DFT results

Task: estimate the OFR2 result for Fe7Co5PtNi (P4mm) (at 20 GPa).
Answer: average DOS within approximately ±0.4 eV of the Fermi level 0.812 states/eV per atom, electron spin polarization in an energy window around E_F -63.82 % and largest local spin magnetic moment μ_spin 2.828 μ_B

Q: What does DFT (PBEsol) give for LaPt3 (Pm-3m)?
A: The B_0 is 172 GPa.

Task: estimate the DFT (PBEsol) result for Ir7Ga (Fm-3m).
Answer: lowest zone-centre optic mode frequency (negative when imaginary) 78.35 cm⁻¹

Task: estimate the PET-OMat-S (machine-learned potential) result for orthorhombic magnesium silicon nitride (-0.8% strain applied along the [001] axis).
Answer: strain-induced change in total energy 0.621 meV per atom and longitudinal stress in uniaxial tension (+) or compression (−) -2.243 GPa

Task: estimate the HSE12s result for tungsten digermanide (I4/mmm, No. 139) ((110) biaxial strain, ε = +2.4%).
Answer: theoretical E_g 0.0 eV

Task: estimate the SevenNet-l3i5+D3(BJ) (machine-learned potential) result for C22H24Te4 (P-1, No. 2) (remark: without LO-TO splitting).
Answer: highest optical phonon frequency at Γ 3158 cm⁻¹

Q: What does MACE-MPA-0 (machine-learned potential) give for PbSe3Ti (Amm2, No. 38)?
A: The lowest zone-centre optic mode frequency (negative when imaginary) is -35.48 cm⁻¹.

Task: estimate the r²SCAN+rVV10 result for silicon monotelluride (Cm, No. 8).
Answer: theoretical E_g 0.7 eV
When SiTe (amorphous) is measured, the optical gap is 1.24 eV (mobility edge to mobility edge transition, pump-probe reflectivity).

Q: What does DFT (PBEsol) give for vanadium(II) sulfide (Pnma, No. 62) (+1.6% strain applied along the [100] axis)?
A: The volume is 13 A^3/atom.
Measurements on unstrained VS (Pnma) find a volume of 14.11 Å³/atom (diffraction).

Q: What does DFT (r2SCAN) give for HfTa2W8 (C2/m, No. 12) (+1.5% strain applied along the [001] axis)?
A: The average DOS within approximately ±0.4 eV of the Fermi level is 0.498 states/eV per atom, the strain-induced change in total energy is 3.292 meV per atom and the longitudinal stress in uniaxial tension (+) or compression (−) is 4.275 GPa.

Q: What does DFT (PBEsol) give for Hf4Mo (C2/m)?
A: The E_f is 0.0 eV/atom.

Task: estimate the v2-sregTM result for Au2Co5FeN2 (I4/mmm, No. 139).
Answer: theoretical E_g 0.0 eV

Task: estimate the PET-MAD-S 1.6 (machine-learned potential) result for AsBe2Ge2P3 (C2, No. 5).
Answer: E_f -0.3 eV/atom

Task: estimate the r²SCAN+rVV10 result for AuHf5Pt4 (P4/mmm, No. 123) (with the lattice vectors of Ti5Pt4Au).
Answer: average DOS within approximately ±0.2 eV of the Fermi level 0.650 states/eV per atom

Q: What does DFT (r2SCAN) give for Al6PSb5 (Pmmm, No. 47) (at 3 GPa)?
A: The distance from phosphorus to the furthest atom in its first coordination sphere is 2.589 Å and the relative volume change is -4.682 %.

Q: What does BEEF-vdW give for CN4NbZr4 (R3m, No. 160) (+3.6% biaxial strain in (0001), no Poisson relaxation) (remark: doubtful: the k-mesh, or the interpolation on it, may be too coarse)?
A: The average DOS within approximately ±0.2 eV of the Fermi level is 0.368 states/eV per atom.

Q: What does DFT (PBEsol) give for Mg3S2Se (Imm2, No. 44)?
A: The volume is 24 A^3/atom.

Q: What does r²SCAN+rVV10 give for TaV4W4 (I4/mmm, No. 139)?
A: The E_f is -0.1 eV/atom.

Q: What does hybrid DFT (HSE06) give for BeCd5S6 (P3m1, No. 156)?
A: The theoretical lowest direct bandgap is 2.342 eV and the hole conductivity effective mass (directional harmonic mean) is 0.510 m_e.

Task: estimate the DFT (PBEsol) result for Mg2SSe3Zn2 (R3m, No. 160).
Answer: hole conductivity effective mass (directional harmonic mean) 0.390 m_e

Task: estimate the DFT (r2SCAN) result for In2S6Zr3 (C2/m, No. 12) ((010) biaxial strain, ε = -0.75%).
Answer: volume 24 A^3/atom

Task: estimate the WC result for Au7Pb (Fm-3m, No. 225) (remark: doubtful).
Answer: average DOS within approximately ±0.2 eV of the Fermi level 0.334 states/eV per atom, modulus of rigidity (Hill average) 25.66 GPa, Hill Young's modulus E_H 73.09 GPa, transverse acoustic velocity v_T in polycrystalline form 1.191 km/s and Debye temperature (elastic) 153.1 K

Q: What does PBEsol+SOC give for GeHfSiZr (P21/m, No. 11)?
A: The average DOS within approximately ±0.2 eV of the Fermi level is 0.295 states/eV per atom.

Task: estimate the DFT (r2SCAN) result for Pb2Pt2Zn (P-3m1, No. 164) (remark: without LO-TO splitting).
Answer: highest optical phonon frequency at Γ 197 cm⁻¹